Calculated properties

crystal & symmetry & system & theory & remark & result & experimental value \\
\hline
Ag & Fm$\bar{3}$m & - & PBE & - & a-axis length 4.147 angstrom; ρ$_{calc}$ 10.04 g/cm3; mean nearest-neighbor separation 2.933 angstrom; mean nearest-neighbour (NN) distance of silver for a coordination number of 12 2.933 angstrom & a = 4.09 Å (fcc), density 10.5 g/cm³ (pure) \\
ordered Ge$_{0.5}$Sn$_{0.5}$S$_{0.5}$Se$_{0.5}$ (11$\bar{2}$0) surface & R3m & 4.0 Å thick & PET-OMat-S (machine-learned potential) & - & surface formation energy 0.13 J m-2 & - \\
Al2AsP & P3m1 & (11-20) surface, 7.9 Å film & LAK & doubtful: it includes the strain energy of another functional's geometry & surface formation energy 0.87 J m-2 & - \\
Ge-I & - & - & r²SCAN & - & cell volume per atom 22.9 A^3/atom & volume 22.63 Å³/atom (298 K, diffraction) \\
ordered Sn$_{0.25}$Si$_{0.25}$Ge$_{0.5}$ & Cm & - & PBEsol & - & enthalpy of formation 0.15 eV atom⁻¹ & - \\
ordered Ta$_{0.5}$Nb$_{0.5}$C (11$\bar{2}$0) surface & R$\bar{3}$m & 9.5 Å thick & RPBE & - & D(E) averaged from about 0.2 eV below to about 0.2 eV above E$_{F}$ 0.381 states/eV per atom & - \\
Ni$_{2}$TiO$_{4}$ & Fd$\bar{3}$m & - & LAK & - & highest spin moment of any atom 1.652 μ_B & - \\
HfTaNbC$_{3}$ & I4mm & - & MACE-MPA-0 (machine-learned potential) & - & compression modulus 323 GPa & - \\
AlBN$_{2}$ & R3m & neutral nitrogen vacancy (VN) (next to 1 B), periodic cell with 28 atoms & LDA & - & total magnetic moment per cell 1 μ_B; highest spin moment of any atom 0.130 μ_B & - \\
Zn$_{2}$SiO$_{4}$ (010) surface & Pbam & 9.4 Å thick & LDA & - & calculated VBM–CBM gap 2.31 eV & bulk Zn2SiO4 (willemite, R-3): band gap 5.4 eV \\
WGeSi & I4mm & - & PBE & - & D(E) averaged from about 0.2 eV below to about 0.2 eV above E$_{F}$ 0.157 states/eV per atom; average band velocity magnitude at E$_{F}$ 4.971 10⁵ m/s & - \\
CuPt-ordered InAlP2 & R3m & (11-20) surface, 8.0 Å film & LAK & - & electron affinity (EA) 3.93 eV & - \\